{"compound": "Ti₃MnB₄", "space_group": "Pmmm, orthorhombic", "method": "r²SCAN", "average volume per atom [A^3/atom]": 9.7}
{"compound": "AlSe", "space_group": "R-3m, rhombohedral", "method": "vdW-DF3-opt2", "magnetic moment [μB per atom]": 0.00}
{"compound": "Sc₂InN(0001)", "space_group": "P6₃/mmc, hexagonal", "method": "the study of adsorption in HSE06 (starting from r²SCAN's structures)", "energy of adsorption of CO from the Heyd–Scuseria–Ernzerhof (HSE06) functional [eV]": -2.89}
{"compound": "ordered In₀.₅Al₀.₅N", "space_group": "Pna2₁, orthorhombic", "method": "G0W0 from r²SCAN (with r²SCAN's spin-orbit coupling added)", "minimum vertical band gap from one-shot GW with spin-orbit coupling [eV]": 3.07, "lowest direct bandgap relative to the fundamental bandgap (one-shot GW with spin-orbit interaction) [eV]": 0.00}
{"compound": "Sr₃Pd₄P₄", "space_group": "Pmmm, orthorhombic", "method": "r²SCAN", "mass density [g/cm^3]": 6.19, "energy above the convex hull of competing phases [meV atom⁻¹]": -3, "cohesive energy (E_coh) [eV per atom]": 4.26, "electronic density of states at the Fermi level N(E_F) [per eV per atom]": 0.26}
{"compound": "olivine-type Mg₂SiSe₄", "method": "r²SCANh", "calculated E_gap [eV]": 3.21}
{"compound": "Si2BAs", "space_group": "I-42d", "method": "r²SCAN+rVV10", "average volume per atom [A^3/atom]": 16.1}
{"compound": "GaSnS₃(21-30)", "space_group": "P-31m, trigonal", "method": "r²SCAN+rVV10", "remark": "perhaps lowered by a distortion", "γ_surf [J/m²]": 0.14}
{"compound": "Ti₅TaC₃", "space_group": "C2/m, monoclinic", "method": "r²SCAN", "magnetic moment [μB per atom]": 0.00}
{"compound": "RbAc3Pt8", "space_group": "R3m", "method": "r²SCAN", "magnetic moment [μB per atom]": 0.00}
{"compound": "HgCd4Ga2Se8", "space_group": "I-4m2", "system": "neutral Ga vacancy, Ga-rich", "method": "r²SCAN+rVV10", "defect formation enthalpy ΔH_f [eV]": 3.55}
{"compound": "C2S2F4", "space_group": "Pbca", "system": "Sb on S's site", "method": "the study of a defect (r²SCAN+rVV10, against HSE06's band edges)", "E_form (mid-gap Fermi level, growth conditions favoring the defect) [eV]": 4.20, "ΔH_f of the defect at E_F = E_VBM + E_g/2 on its energetically preferred site, in its most favorable growth limit [eV]": 4.20}
{"compound": "orthorhombic ZnGeN2", "space_group": "Pna21", "system": "elements: metals", "method": "r²SCAN", "energy cost of the most favourable interchange of two atoms of different species [eV]": 1.96}
{"compound": "1T-TiTe₂", "expt.": "bulk modulus 28.6 GPa (1T, CdI2-type trigonal, powder, high-pressure synchrotron XRD)", "method": "r²SCAN+D4", "incompressibility [GPa]": 28}
{"compound": "inverse spinel Zn₂SnO₄(100)", "space_group": "P4₁22, tetragonal", "method": "r²SCAN+rVV10", "γ_surf [J/m²]": 1.40}
{"compound": "Li₂CaGeSe₄", "space_group": "I-42m, tetragonal", "method": "HSE", "calculated E_gap [eV]": 2.11}
{"compound": "Mg₂VO₄Br", "space_group": "Pbcm, orthorhombic", "method": "r²SCAN", "r2SCAN high-frequency relative permittivity": 3.30}
{"compound": "Ba₂InSbO₆", "space_group": "Fm-3m, cubic", "method": "r²SCAN", "heat of formation [eV per atom]": -2.41}
{"compound": "Sr3ScCrO6", "space_group": "R-3c", "system": "face: (0 1 2)", "method": "r²SCAN", "proportion of the equilibrium crystal habit covered by {012} faces [%]": 0.0}
{"compound": "CaHf3N4", "space_group": "R-3m", "method": "r²SCAN", "average volume per atom [A^3/atom]": 12.2}
{"compound": "Ca2SnO4", "space_group": "Pbca", "method": "HSE", "heat of formation [eV per atom]": -2.49}
{"compound": "Ta₄SiC₂(20-21)", "space_group": "P6₃/mmc, hexagonal", "method": "r²SCAN", "γ_surf [J/m²]": 2.58}
{"compound": "Nb₂S", "space_group": "C2/m, monoclinic", "method": "r²SCAN+rVV10", "mass density [g/cm^3]": 6.90, "energy above the convex hull of competing phases [meV atom⁻¹]": 23, "cohesive energy (E_coh) [eV per atom]": 6.34, "electronic density of states at the Fermi level N(E_F) [per eV per atom]": 0.55}
{"compound": "Ba₃Ga₄O₉", "space_group": "P-1, triclinic", "method": "HSE", "calculated min. direct gap [eV]": 4.74}
{"compound": "Ba₂ZnAs₂(110)", "space_group": "Ibam, orthorhombic", "method": "r²SCAN", "γ_surf [J/m²]": 0.50}
{"compound": "Al₇ZrTi₈N₁₆", "space_group": "P-1, triclinic", "method": "r²SCAN", "magnetic moment [μB per atom]": 0.00}
{"compound": "Mg₄Al₃Cr₄AsS₁₆", "space_group": "P2/m, monoclinic", "method": "r²SCAN", "average volume per atom [A^3/atom]": 19.1}
{"compound": "Ta₃S₂", "space_group": "Aem2, orthorhombic", "method": "r²SCAN-L", "magnetic moment [μB per atom]": 0.00}
{"compound": "Li2TaNbO6", "space_group": "R3", "system": "Nb on Li's site", "method": "r²SCAN, against HSE06's band edges", "depth ΔE of the deepest defect level from the closer of E_c and E_v [eV]": 1.38}
{"compound": "Cu₂ZrSn", "space_group": "P6₃/mmc, hexagonal", "system": "B interstitial (Bᵢ)", "method": "r²SCAN", "B–host binding energy for a single guest atom [eV]": -1.85, "excess volume of the cell with one added B atom over the pristine cell [Å^3]": 17.0, "change in the cell's net magnetic moment due to a single boron interstitial [Bohr magnetons]": 0.00}
{"compound": "Sc₁₇VB₃₆", "space_group": "R-3m, rhombohedral", "method": "r²SCAN", "mass density [g/cm^3]": 3.74, "energy above the convex hull of competing phases [meV atom⁻¹]": 6, "cohesive energy (E_coh) [eV per atom]": 6.38, "electronic density of states at the Fermi level N(E_F) [per eV per atom]": 0.28}
{"compound": "Mo6Fe3NiN2", "space_group": "P21", "system": "(20-1) surface", "method": "r²SCAN", "γ_surf [J/m²]": 2.77}